Calculated properties

ZnGa2SiO6 (space group P-6m2, No. 187) by r2SCAN+D3(BJ) → volume 10 Å³ per atom
HfNb2WC3 (space group R3m, No. 160), at a pressure of 3 GPa by DFT-r2SCAN → volume 12 Å³ per atom
Ta4MgC2As (space group P-6m2, No. 187) by PET-OMat-S (machine-learned potential) → volume 15 Å³ per atom
CsCl-type RhIn (space group Pm-3m, No. 221), (110) plane strained biaxially by -0.5% by OFR2 → volume 16 Å³ per atom; vs lab value: unstrained RhIn (Pm-3m): volume 16.32 Å³/atom (diffraction)
C10H10O4Te2 (space group P-1), at 0.5 GPa by HSE06+D3 → volume 11 Å³ per atom
NaSnAs (space group R-3m, No. 166) by r2SCAN+rVV10 → volume 25 Å³ per atom
Mo3Rh2Ni (space group P-6m2, No. 187) by DFT-r2SCAN → volume 14 Å³ per atom
C10H10Cl2HgN6O2 (space group P-1, No. 2), at a pressure of 6 GPa by rVV10 → volume 9 Å³ per atom; vs lab value: C10H10Cl2HgN6O2 (P-1) at ambient pressure: volume 11.54 Å³/atom (298 K, diffraction)